[PET-OMAD-S (machine-learned potential)] In5As4Sb [Imm2]: bulk modulus K = 50 GPa
[r²SCAN] LaTaO4 [P2/c]: computed direct gap Eg,dir = 4.694 eV
[r2SCAN+D3(BJ)] Ag2GaBS4 [I-4]: harmonic mean of the directional hole effective masses = 0.833 mₑ
[GGA-PBEsol] Pb3Hg5S6Se2 [P3m1]: density of states N(E) averaged over approximately EF ± 0.4 eV = 0.151 states/eV per atom
[GGA-PBEsol] Ga2Al5As4Sb3 [R3m]: lowest zone-center optical phonon frequency (negative if imaginary) = 30.76 1/cm
[PET-OMat-S (machine-learned potential)] BaLaCu2As2 [P-3m1]: average volume per atom = 23.6 Å³ per atom
[PBEsol+SOC] Ba3Ti2S6 [I4/mmm]: magnetic moment = 0.03 μB/atom
[HSE06+D3(BJ)] SnWS4 [P-6m2]: average volume per atom = 18.9 Å³ per atom
[GGA-PBEsol] RhSb [P63/mmc]: lowest zone-center optical phonon frequency (negative if imaginary) = 102.0 1/cm
[r²SCAN] Rb2HfIBr5 [I4mm], +1.5% shear, axes [110] and [001] (remark: without LO-TO splitting): highest phonon wavenumber at q = 0 (without LO–TO splitting) = 200 1/cm
[r²SCAN] Ca3MgO4 [Cmmm], +1.6% strain applied along the [001] axis: strain energy = 1.943 meV atom⁻¹, uniaxial stress σ (positive in tension) = 3.038 GPa
[SevenNet-0 (machine-learned potential)] ScIn2Al [I-4m2]: lowest zone-center optical phonon frequency (negative if imaginary) = 70.75 1/cm
[HSE] Hf2PdSi2 [Immm], at a pressure of 1.5 GPa: average volume per atom = 16.4 Å³ per atom
[rVV10] TiTeS [Cm]: average volume per atom = 24.4 Å³ per atom
[vdW-DF3-opt1] CaNi3Al2 [P6/mmm]: bulk modulus K = 116 GPa
[PET-OMat-S (machine-learned potential)] Al2SbAs [P-4m2], 2/2 superlattice: directionally averaged lattice thermal conductivity κL at 300 K = 26.05 W/m-K, κ_lat ⊥ c at 300 K = 29.14 W/m-K, lattice thermal conductivity in the c direction at 300 K = 19.89 W/m-K, directionally averaged lattice thermal conductivity at 300 K without isotope scattering = 26.36 W/m-K
[MACE-MPA-0 (machine-learned potential)] Al2Cu2S2TeSe [Cm]: lowest zone-center optical phonon frequency (negative if imaginary) = 16.09 1/cm
[r²SCAN] In3Al2As3Sb2 [R3m], (10-10) in-plane biaxial strain of -1.5%: strain energy = 4.480 meV atom⁻¹, average in-plane stress (σxx + σyy)/2 (tensile > 0) = -1.696 GPa
[GGA-PBEsol] LuScAu2O6 [P2/m], (100) in-plane biaxial strain of +3% (remark: doubtful: the gap is so narrow that the bands may be crossed or inverted): computed Eg = 0.13 eV
[r²SCAN] Pd5Ge [C2/m], lattice fixed to that of Cu5Ge: density of states N(E) averaged over approximately EF ± 0.2 eV = 0.595 states/eV per atom
[vdW-DF3-opt2] Cs2Pb2STe2 [C2/m]: electron effective mass m* = 0.56 mₑ
[PET-OMAD-S (machine-learned potential)] phi-AgIn2: lowest zone-center optical phonon frequency (negative if imaginary) = 47.29 1/cm
[PET-OMat-S (machine-learned potential)] YSH [P63/mmc], lattice fixed to that of CeSH: lowest zone-center optical phonon frequency (negative if imaginary) = 97.97 1/cm
[PET-MAD-S 1.6 (machine-learned potential)] Cs2HgPbCl6 [Fm-3m]: isotropic aggregate VP = 3.027 km/s, transverse elastic wave velocity in the polycrystal = 1.463 km/s, Debye temperature (elastic) = 152.5 K
[r²SCAN] Hf3TiC2Ge2 [P3m1] (remark: doubtful): density of states N(E) averaged over approximately EF ± 0.2 eV = 0.347 states/eV per atom
[optB88-vdW] TiNbMoCu [F-43m]: average volume per atom = 15.8 Å³ per atom
[HSE] BaSnWO6 [P312]: average volume per atom = 15.7 Å³ per atom
[PBEsol+SOC] GeCu2O4 [Fddd]: max. atomic spin moment ms = 0.551 μ_B, largest absolute orbital contribution to an atom's magnetic moment = 0.033 μ_B; vs expt.: GeCu2O4 (I41/amd): ordered moment = 0.89 μB (for Cu, roughly, at 2 K, by neutron diffraction, on a powder)
[r²SCAN] Sr3PtO4 [I4/mmm]: electron effective mass m* = 0.77 mₑ
[r²SCAN] Zn5Se2Te3 [R3m]: heat of formation = -0.65 eV per atom
[SevenNet-0 (machine-learned potential)] In3GaP3As [Amm2], +1% biaxial strain in the (001) plane: average volume per atom = 25.9 Å³ per atom
[r²SCAN] VIr2Zn [P4/mmm], (001) in-plane biaxial strain of +1%: strain component in the direction normal to (001) = -1.310 %